DFT results

formula  symmetry  case  functional  remark  theoretical smallest valence-to-conduction band gap at the same k-point [eV]  lab value
Ca2PI  R-3m  at 8 GPa  HSE06@PBE  -  2.278  -
rock-salt PbSe  Fm-3m  -3% uniaxial strain along [001], other dimensions held  WC  doubtful: the gap is so narrow that the bands may be crossed or inverted  0.024  unstrained PbSe (rocksalt, Fm-3m): smallest direct gap 0.29 eV (300 K)
AlSb (aluminum antimonide)  -  -  HSE06@PBE  -  2.252  smallest direct gap 2.22 eV (300 K, optical)
In₂GaN₃  I4/mmm, tetragonal  lattice parameters set to Sc₂GaN₃ values  PBEsol  -  1.822  -
2H-silicon carbide  P6₃mc, hexagonal  (112̄0) plane strained biaxially by +0.8%  GW (G0W0@PBEsol)  -  4.976  unstrained SiC (3C, F-43m): smallest direct gap 6.0 eV (298 K)
MgHgSeTe  R3m, rhombohedral  -  PBEsol  -  0.227  -
hieratite (potassium fluorosilicate)  -  -  HSE06@PBE  -  9.803  optical gap 9.6 eV (powder, 7.3 K, exciton peak in synchrotron VUV luminescence excitation spectrum)
NaCl-type barium telluride  -  (001) plane strained biaxially by -1%  HSEsol  -  2.536  -
CdZnTe2  P3m1  -  r²SCAN  -  1.307  -
C  Fd-3m  +1.6% biaxial strain in the (001) plane  r²SCAN  -  5.407  unstrained C (Fd-3m): smallest direct gap 7.3 eV (ultraviolet reflectance with Kramers-Kronig analysis)
InP (indium phosphide)  -  at a pressure of 1 GPa  GW (G0W0@PBE)  -  1.290  InP (zincblende, F-43m) at ambient pressure: band gap 1.34 eV (300 K, direct)
cubic boron phosphide  -  uniaxial strain ε = +1.5% along [111]  HSE06@PBE  -  4.054  BP (F-43m): smallest direct gap 4.25 eV (film, photo- and electroreflectance)
half-Heusler yttrium platinum antimonide  -  -  GW (G0W0@PBE)  -  0.737  band gap 0.16 eV (high-temperature resistivity)
CuAu-ordered Ga₀.₅Al₀.₅N  -  -  HSE06@PBE  -  4.176  -
InGaAlAs3  Imm2  on the lattice of InGaAlP3  PBEsol  -  1.074  -
rock salt strontium telluride  Fm3̄m, cubic  (111) plane strained biaxially by +2.4%  LDA  -  2.176  unstrained SrTe (Fm-3m): smallest direct gap 3.6 eV (optical spectroscopy)
AlBNAs  R3m, rhombohedral  -  HSE06@PBE  -  1.390  -
Sr2InTaO6  I4/m  -  HSE06@PBE  -  6.148  Sr2InTaO6 (P21/c): band gap 3.84 eV (powder, diffuse reflectance)
rock salt calcium sulfide  Fm3̄m, cubic  +1.5% biaxial strain in (001), no Poisson relaxation  PBEsol  -  3.031  unstrained CaS (NaCl structure, Fm-3m): smallest direct gap 5.34 eV (2 K, at X)
chalcopyrite-type LiPN₂  -  at a pressure of 20 GPa  GW (G0W0@PBE)  -  5.867  -
antifluorite Li2Se  Fm-3m  +1% uniaxial strain along [111]  HSE06@PBE  -  4.353  -
GaAs (gallium arsenide)  -  -  HSE06  -  1.410  band gap 1.4 eV (zincblende)
LiF (lithium fluoride)  -  at a pressure of 4.5 GPa  HSE06@PBE  -  11.91  LiF (Fm-3m) at ambient pressure: band gap 14.2 eV
cubic perovskite lithium barium fluoride  -  at a pressure of 8 GPa  PBE0@PBE  -  9.781  LiBaF3 (Pm-3m) at ambient pressure: band gap 9.8 eV